Simulation summary

According to the RPA on formation and cohesion (on PBEsol's orbitals), MoB (molybdenum boride) in Pnma has a formation energy in the random phase approximation of -0.48 eV per atom and a RPA atomization energy per atom of 6.43 eV per atom. Measurements on MoB (I41/amd) find a formation enthalpy of -0.538 eV per atom (at 298 K).
At the the RPA on formation and cohesion (on PBEsol's orbitals) level, epsilon-NiIn in P6/mmm (remark: from fcc In) shows a formation energy in the random phase approximation of -0.20 eV per atom. As measured, it has a formation enthalpy of -47.3 kJ/mol (at 298 K).
According to the RPA on formation and cohesion (on PBEsol's orbitals), LaCu2Ge2 (lanthanum copper germanide) in I4/mmm has a formation energy in the random phase approximation of -0.59 eV per atom.
According to the RPA on formation and cohesion (on PBEsol's orbitals), hexagonal CuS has a formation energy in the random phase approximation of -0.24 eV per atom and a RPA atomization energy per atom of 3.20 eV per atom. Experiment gives it a formation enthalpy of -53 kJ/mol, or -0.275 eV/atom (hexagonal) and a cohesive energy of 668 kJ/mol (heats of formation).
According to the RPA on formation and cohesion (on PBEsol's orbitals), NbRh2Zn in I4/mmm has a formation energy in the random phase approximation of -0.57 eV per atom.
At the the RPA on formation and cohesion (on PBEsol's orbitals) level, ZrNbB4 (zirconium niobium boride) in P6/mmm (remark: from hcp Zr) shows a formation energy in the random phase approximation of -0.91 eV per atom.
According to the RPA on formation and cohesion (on PBEsol's orbitals), BeSiN2 in P4_12_12 has a formation energy in the random phase approximation of -1.28 eV per atom and a RPA atomization energy per atom of 5.58 eV per atom.
According to the RPA on formation and cohesion (on PBEsol's orbitals), Li2ZrCl6 in P-31m (remark: from hcp Zr) has a formation energy in the random phase approximation of -2.00 eV per atom.
At the the RPA on formation and cohesion (on PBEsol's orbitals) level, BaCd2Sb2 (barium cadmium antimonide) in P-3m1 shows a formation energy in the random phase approximation of -0.64 eV per atom and a RPA atomization energy per atom of 2.44 eV per atom.
According to the RPA on formation and cohesion (on PBEsol's orbitals), tetragonal BaMoO4 has a formation energy in the random phase approximation of -2.62 eV per atom and a RPA atomization energy per atom of 5.58 eV per atom. Experimentally, BaMoO4 (I41/a) has a formation enthalpy of -1550 kJ/mol (scheelite, tetragonal, powder, 298.15 K, solution calorimetry).
According to the RPA on formation and cohesion (on PBEsol's orbitals), Ca9Si3Sb2 in P-3m1 has a formation energy in the random phase approximation of -0.69 eV per atom and a RPA atomization energy per atom of 2.98 eV per atom.
At the the RPA on formation and cohesion (on PBEsol's orbitals) level, NbGa3 in I4/mmm shows a formation energy in the random phase approximation of -0.38 eV per atom.